Simulation summary

Ta3B2 (P4/mbm) / DFT-PBE / V/N 12.7 A^3/atom
trigonal gallium aluminum nitride (Ga2AlN3) (P3m1) / SevenNet-0+D3(BJ) (machine-learned potential) / V/N 11.1 A^3/atom
TaW2ZrSe8 (Pmm2) / GFN1-xTB (tight binding) / V/N 19.7 A^3/atom
h-ScN (P63/mmc) / DFT-PBEsol / V/N 13.2 A^3/atom [experiment: ScN (Fm-3m): volume 11.46 Å³/atom (diffraction)]
W5Au3 (Im-3m) / DFT (r2SCAN) / V/N 16.4 A^3/atom
rhombohedral aluminum indium gallium oxide (AlIn2GaO6) (R3) / DFT-PBE / V/N 11.0 A^3/atom
hexagonal molybdenum phosphide (MoP) (P-6m2) / PET-MAD-S 1.6 (machine-learned potential) / V/N 14.4 A^3/atom [experiment: volume 14.35 Å³/atom (diffraction)]
rhombohedral scandium oxide (Sc2O3) (R-3c) / MACE-MPA-0+D3(BJ) (machine-learned potential) / V/N 11.7 A^3/atom [experiment: Sc2O3 (Ia-3): volume 11.96 Å³/atom (diffraction)]
monoclinic HfTiGeSi3 (C2) / MACE-MPA-0 (machine-learned potential) / V/N 15.5 A^3/atom
cubic Li4BrCl3 (Pm-3m) / PET-MAD-S 1.6 (machine-learned potential) / V/N 17.7 A^3/atom
orthorhombic cadmium mercury zinc telluride (CdHgZnTe3) (Imm2) / Stillinger-Weber (force field) / V/N 31.9 A^3/atom
Pb2ZrTiO6 (P4mm) / DFT (LDA) / V/N 13.0 A^3/atom
orthorhombic titanium vanadium oxide (TiVO4) (Pnc2) / MACE-MPA-0 (machine-learned potential) / V/N 10.5 A^3/atom
orthorhombic cesium silver gold oxide (Cs4AgAu3O4) (Fmm2) / SevenNet-l3i5 (machine-learned potential) / V/N 28.6 A^3/atom
Zr2Fe (I4/mcm) / DFT (r2SCAN) / V/N 18.6 A^3/atom [experiment: volume 19.01 Å³/atom (diffraction)]
In2NSb (R3m) / PET-OMat-S (machine-learned potential) / V/N 24.7 A^3/atom
HInO2 (Pmn21) / DFT-PBEsol / V/N 9.8 A^3/atom [experiment: volume 9.80 Å³/atom (diffraction)]
AuAsP2Se7 (C2) / PET-OMat-S+D3(BJ) (machine-learned potential) / V/N 26.3 A^3/atom
cubic Ca4Cl5F3 (P-43m) / DFT-PBEsol / V/N 20.5 A^3/atom
α-GeSe / rev-vdW-DF2 / V/N 23.5 A^3/atom [experiment: volume 22.91 Å³/atom (diffraction)]
cubic Ge7C (P-43m) / PET-OMAD-S (machine-learned potential) / V/N 19.6 A^3/atom
Li2VMoO4 (C2/m) / DFT-PBEsol / V/N 8.5 A^3/atom
α-MgH2 / DFT-PBEsol / V/N 10.0 A^3/atom [experiment: volume 10.27 Å³/atom (diffraction)]
monoclinic Cs2LiGaH4F2 (C2/m) / DFT-PBE / V/N 17.4 A^3/atom
monoclinic hafnium zirconium nitride (HfZr5N4) (Pm) / DFT (r2SCAN) / V/N 14.4 A^3/atom
monoclinic Zn3S2Se (Cm) / DFT-PBE / V/N 21.7 A^3/atom
monoclinic Al4GeO8 (C2/m) / MACE-MPA-0 (machine-learned potential) / V/N 10.2 A^3/atom
rhombohedral nickel hydride (Ni2H) (R-3m) / MACE-MPA-0 (machine-learned potential) / V/N 7.9 A^3/atom
CaCdC2O6 (R-3) / MACE-MPA-0 (machine-learned potential) / V/N 12.4 A^3/atom
monoclinic In3Ga3S2Se4 (Cm) / PBE+D3(BJ) / V/N 25.7 A^3/atom
orthorhombic Pb3Se2Te (Immm) / PET-OMat-S (machine-learned potential) / V/N 31.8 A^3/atom
zincblende CdTe / SevenNet-l3i5 (machine-learned potential) / V/N 36.4 A^3/atom [experiment: volume 34.01 Å³/atom (diffraction)]